## TaWC2 (No. 166)
PBEsol results
cell volume per atom: 11 A^3/atom

## C15 Au2Pb
PBE results
cell volume per atom: 22 A^3/atom
expt.: volume = 20.75 Å³/atom (diffraction)

## copper scandium oxide (CuScO2) (No. 123)
PBE results
cell volume per atom: 11 A^3/atom
expt.: CuScO2 (P63/mmc): volume = 12.74 Å³/atom (290 K, diffraction)

## gadolinium scandium oxide (GdScO3) (No. 25)
PBE results
cell volume per atom: 14 A^3/atom
expt.: GdScO3 (Pnma): volume = 12.47 Å³/atom (diffraction)

## CuCr2S2Te2 (Cm), -1.5% biaxial strain in the (100) plane
PBEsol results
cell volume per atom: 19 A^3/atom

## MnFe2Ni3 (No. 12)
PBEsol results
cell volume per atom: 11 A^3/atom

## YInN2 (No. 156)
r²SCAN results
cell volume per atom: 14 A^3/atom

## NiAs-type molybdenum mononitride (No. 194), uniaxial strain ∥ [1-100]: -1.5%
PBE results
cell volume per atom: 10 A^3/atom
expt.: unstrained MoN (P63mc): volume = 10.01 Å³/atom (diffraction)

## InVP2Cl2 (Cm)
PBE+D3(BJ) results
cell volume per atom: 24 A^3/atom

## Sc2CS (P3m1)
LDA results
cell volume per atom: 19 A^3/atom

## β-Si3N4 (P63/m), -1.2% biaxial strain in the (0001) plane
non-SCC DFTB (tight binding) results
cell volume per atom: 10 A^3/atom
expt.: unstrained Si3N4 (P63/m): volume = 10.40 Å³/atom (295 K, diffraction)

## NbMo2ReS8 (No. 187)
PBE+D3(BJ) results
cell volume per atom: 18 A^3/atom

## AuAg8In2Sb (No. 38), under biaxial strain of -1.6% in the (001) plane
PBEsol results
cell volume per atom: 18 A^3/atom

## tungsten(IV) sulfide (WS2) (No. 194)
PET-OMat-S+D3(BJ) (machine-learned potential) results
cell volume per atom: 18 A^3/atom
expt.: volume = 17.68 Å³/atom (diffraction)

## TaCoC (Pmma)
PBE results
cell volume per atom: 11 A^3/atom

## Ta3Ni2Si (No. 227), at 10 GPa
MACE-MPA-0 (machine-learned potential) results
cell volume per atom: 14 A^3/atom